Task: estimate the WC result for TaMo4 in R-3m, #166.
Answer: density of states within about 0.2 eV of the Fermi level 0.499 states/eV per atom

Task: estimate the r²SCAN result for CdSnSSe in R-3m.
Answer: formation energy -0.5 eV/atom

Q: What does GGA-PBEsol give for NiCuAl in Cmcm (+1.2% biaxial strain in the (010) plane)?
A: The lowest optical phonon at the zone centre (negative if imaginary) is 91.22 cm⁻¹.

Task: estimate the SevenNet-0 (machine-learned potential) result for Ta6AgSn in Pm-3, #200.
Answer: formation energy 0.1 eV/atom

In the lab, VRh (P4/mmm) shows a volume of 13.58 Å³/atom (diffraction).
Q: What does GGA-PBEsol give for VRh in Cmmm, #65?
A: The volume is 13 Å³/atom.

Task: estimate the GGA-PBEsol result for Ca2CN2I2 in C2/m, #12.
Answer: lowest optical phonon at the zone centre (negative if imaginary) 50.76 cm⁻¹, mean lattice thermal conductivity at 300 K 2.574 W/(m K), mean lattice thermal conductivity at 300 K with a single isotope of each element 2.576 W/(m K), mean electronic relative permittivity 3.710 and long-wavelength refractive index (mean over directions) 1.926

Task: estimate the HSE result for Ge7C in Amm2, #38.
Answer: density of states within about 0.2 eV of the Fermi level 0.055 states/eV per atom

Task: estimate the r2SCAN+SOC result for Ti2HfMo2 in R-3m, #166 (at the lattice parameters of Ti2TaMo2).
Answer: density of states within about 0.2 eV of the Fermi level 1.106 states/eV per atom

Task: estimate the r²SCAN result for IrIn6 in P4/mmm, #123 (-3% isotropic strain within the (001) plane).
Answer: volume 23 Å³/atom

Task: estimate the GGA-PBEsol result for Fe3PbGe2 in P-6m2.
Answer: elastic constant C13 71.03 GPa, elastic constant C33 221.0 GPa, elastic constant C44 33.81 GPa, largest spin moment on one atom 1.600 μB, Poisson's ratio (Hill average) 0.332 and longitudinal speed of sound in a polycrystal 4.698 km/s

Task: estimate the SevenNet-0 (machine-learned potential) result for ordered Ti0.5Hf0.5O2 in I4_1/a, #88.
Answer: volume 11 Å³/atom

Q: What does GGA-PBEsol give for MgS in P4_2/mnm, #136 (+1% isotropic strain within the (110) plane)?
A: The calculated band gap is 3.2 eV.